Formula, Symmetry, System, Method, Remark, Computed band-gap energy [eV], expt.
VNi3, Pmmn, "(100) surface, 8.1 Å film", HSE12s, -, 0.00, -
monoclinic scandium orthoaluminate, No. 11, -, HSE12s, -, 7.12, -
perovskite cadmium metastannate, -, -, PBEsol, -, 0.88, optical gap 3.0 eV (at an unstated temperature)
tetragonal Mg-Y-Au compound Mg2YAu2, No. 139, "(100) slab, t_film = 4.0 Å", HSE06, -, 0.00, -
tetragonal Mg-Y compound MgY2, No. 123, "(110) slab, t_film = 10.3 Å", mBEEF, -, 0.00, -
monoclinic In2Al2PSb3, No. 8, -, LDA, doubtful: the gap is so narrow that the bands may be crossed or inverted, 0.12, -
monoclinic SbS, No. 8, -, HSE06+D3(BJ), -, 0.00, -
willemite (zinc orthosilicate), -, -, WC, -, 2.83, band gap 5.4 eV (willemite)
monoclinic V-Mo compound V10Mo, No. 12, "(100) slab, t_film = 15.9 Å", r2SCAN+D3(BJ)-ATM, -, 0.00, -
tetragonal Zr2Nb2Ta4SiGe3, No. 107, -, r2SCAN, -, 0.00, -
hexagonal Ca3AuIn3SiGe, No. 174, -, r2SCAN, -, 0.00, -
triclinic Al2Se2S, No. 1, -, rev-vdW-DF2, -, 1.87, -
orthorhombic Ba-Pt-Au-Al compound Ba2PtAuAl4, No. 38, "(010) slab, t_film = 8.5 Å", HSE06, -, 0.00, -
trigonal Rh-Pd compound RhPd, No. 156, "(11-20) slab, t_film = 9.5 Å", rMGGAC, -, 0.00, -
orthorhombic Ti2GaGe3 (titanium gallium germanide), No. 38, "(110) slab, t_film = 7.7 Å", HSE06, -, 0.00, -
HfZrSSe3, Cm, "sheet, 1 layer", SCAN, -, 0.93, -
triclinic Al2Ga2Se4TeS, No. 1, -, MVS, -, 2.69, -
orthorhombic GdSeO3Cl, No. 62, "(010) slab, t_film = 7.0 Å", HISS, -, 6.57, -
PbSnSTe, Cm, "(010) surface, 10.7 Å film", r2SCAN, -, 0.69, -
tetragonal VGeO4, No. 109, -, HSE06, -, 2.76, -
rhombohedral GaAl4P2As3, No. 160, -, HSE06, -, 1.88, -
monoclinic Fe-Co-Pt compound Fe2Co3Pt4, No. 12, -, PBEsol, -, 0.00, -
rhombohedral MgCd2HgTe4 (magnesium cadmium mercury telluride), No. 160, "(11-20) slab, t_film = 6.9 Å", HISS, -, 2.43, -
In3GaTe2Se2, -, sheet, HSE06, -, 1.89, -